First-principles data

Crystal, Symmetry, Case, Method, Remark, Result, lab value
orthorhombic Ge3 Pd3 Ti2 W1, Amm2, "neutral Pd vacancy (site 1 of 2), vs. pure elements, 36 atoms/cell", r2SCAN+SOC, doubtful: it includes the strain energy of another functional's geometry, E_f 1.3 eV, -
2H-SnS2, -, -, r2SCAN+D3(BJ), -, a-axis length 3.658 Å; lattice parameter c 5.945 Å, "a = 3.65, c = 5.9 Å (1T layered)"
tetragonal Cr4 Mo1(100) surface, I4/m, slab thickness = 6.5 Å, MS0, -, WF 4.4 eV, -
orthorhombic Al1 Lu1 Pt1, Pnma, "Hf-for-Lu substitution, 1 of 8 replaced", HSE06, -, DOS near EF (about ±0.4 eV) 0.368 states/eV per atom, -
V3Cr5, Im-3m, "Ni substituting for Cr (next to 8 Cr), 1 in 20", LDA, doubtful: it includes the strain energy of another functional's geometry, substitutional energy 0.6 eV, -
tetragonal Cs1 K2 Na4 Rb1 Se4, I4mm, -, PBEsol, -, ΔHf -1.1 eV atom⁻¹, -
LaIr2Al3, Cmcm, -, SOGGA, -, DOS near EF (about ±0.4 eV) 0.473 states/eV per atom, -
triclinic Ag3 Ga1 Sr3 Zn7, P1, near pair, r2SCAN+SOC, -, DOS near EF (about ±0.4 eV) 0.410 states/eV per atom, -